Computed values

MgZrAs2 (No. 186) was studied in r²SCAN, where its density equals 5.29 g/cm³, its energy above competing phases equals 17 meV/atom, its cohesive energy equals 4.28 eV/atom and its states at Fermi level equals 0.23 per eV per atom. Gd2W4O15 (P21/c) was studied in r2SCAN+rVV10 (remark: the magnetic order is undecided), where its largest atomic moment equals 6.86 μB, its magnetisation equals 0.00 T and its lead of parallel spins over the best other order equals 0.0 meV per magnetic atom. TiW4 (I4/m) was studied in r²SCAN, where its volume equals 15.8 Å³ per atom. CeTh2C6 (No. 15) was studied in r²SCAN, where its mean surface energy of the equilibrium shape equals 0.96 J/m², its share of the equilibrium shape on its main form of face equals 63 %, its flatness of the equilibrium shape equals 1.13, its elongation of the equilibrium shape equals 1.03, its sphericity of the equilibrium shape equals 0.81 and its formation energy of a 5 nm particle equals -0.225 eV per atom. Within PBEsol, Hf3AgB4Bi2 (P-6m2) is found to have a bulk modulus of 104 GPa. Within r²SCAN, CuAlSnS4(100) (No. 82) is found to have an ionization potential of 5.97 eV. In3SbS2 (No. 31) was studied in r2SCAN+rVV10, where its volume equals 24.5 Å³ per atom. Within r2SCAN+rVV10, In2BiP (No. 122) is found to have a formation energy of -0.16 eV per atom. TaNi12Si3 (No. 229) was studied in PBEsol, where its volume equals 10.8 Å³ per atom. Within r2SCAN+rVV10, MgGa2Te4 (No. 166) is found to have a shear modulus of 17 GPa and a Young's modulus of 42 GPa. Within r2SCAN+rVV10, ordered CsNdSe1.5S0.5 (No. 166) (remark: 4f moments left out) is found to have a net magnetic moment of 0.00 μB per atom. Within r²SCAN, the (10-11) surface of BaGdO2 (R-3m) is found to have a surface energy of 0.64 J/m². Na2Sc24Sb6N21 (No. 12) was studied in r²SCAN, where its elongation of the equilibrium shape equals 1.01, its flatness of the equilibrium shape equals 2.29, its share of the equilibrium shape on its main form of face equals 50 %, its mean surface energy of the equilibrium shape equals 0.78 J/m², its formation energy of a 5 nm particle equals -1.730 eV per atom and its sphericity of the equilibrium shape equals 0.76. Within HSE06, In2GaAlAs4 (R3m) is found to have a theoretical least direct gap of 0.82 eV and a theoretical band gap with spin-orbit coupling of 0.69 eV. Within r2SCANh, TlAg7CuMg16Ga7S32 (No. 111) is found to have a volume of 22.1 Å³ per atom. TlScTe2 (No. 166) was studied in HSE06, where its theoretical least direct gap equals 1.10 eV and its theoretical band gap with spin-orbit coupling equals 0.38 eV. Sr2NiSi2 (No. 11) was studied in r²SCAN, where its density equals 3.76 g/cm³, its energy above competing phases equals 84 meV/atom, its cohesive energy equals 3.98 eV/atom and its states at Fermi level equals 0.28 per eV per atom. In2AlN3 (No. 36) was studied in r2SCAN+rVV10, where its density equals 6.12 g/cm³, its energy above competing phases equals 8 meV/atom and its cohesive energy equals 4.56 eV/atom. The (100) surface of NbSiO4 (I41/amd) was studied in r²SCAN, where its ionization potential equals 4.29 eV. Within HSE06, with the vacuum from r2SCAN, the (10-10) surface of PrO(NO3) (No. 190) (remark: 4f levels left out) is found to have an ionisation energy by HSE06 at the most stable face of 5.88 eV. Sr3LaZr4AsO11 (No. 4) was studied in r²SCAN, where its net magnetic moment equals 0.00 μB per atom. MnFe5Al6 (No. 65) was studied in r²SCAN, where its net magnetic moment equals 0.04 μB per atom. La4Te3S3 (Pmc21) was studied in r2SCAN+rVV10, where its volume equals 29.3 Å³ per atom. Within r²SCAN, Mg4Ti15ReN20 (No. 83) is found to have a theoretical band gap of 0.00 eV. sodium cuprate(III) (NaCuO2) (No. 63) was studied in r2SCAN+U, where its bulk modulus equals 56 GPa. Within r²SCAN, InSn4Te2 (No. 166) (non-spin-polarized) is found to have a density of 5.64 g/cm³, a cohesive energy of 3.03 eV/atom and a states at Fermi level of 0.067 per eV per atom. Within r²SCAN, Ag7MnTiV7O8F32 (No. 1) is found to have a bulk modulus of 36 GPa. Within r²SCAN, K7Sc2In7O16 (R3m) is found to have a volume of 14.6 Å³ per atom. BaTiP2 (No. 129) was studied in r²SCAN, where its volume equals 25.6 Å³ per atom. Within r²SCAN, Ni5Te3(001) (No. 59) (slab: large) is found to have an adsorption energy of F by r2SCAN of 0.08 eV. Within r2SCAN+rVV10, averaged at 300 K, ScGeAsO6 (No. 149) is found to have a mean hole mass of 2.86 mₑ. ThNi5 (P6/mmm) was studied in r²SCAN, where its formation energy equals -0.36 eV per atom. Measurements on ThNi5 (P6/mmm) find a formation enthalpy of -209 kJ/mol (give or take 0.02, by direct synthesis calorimetry).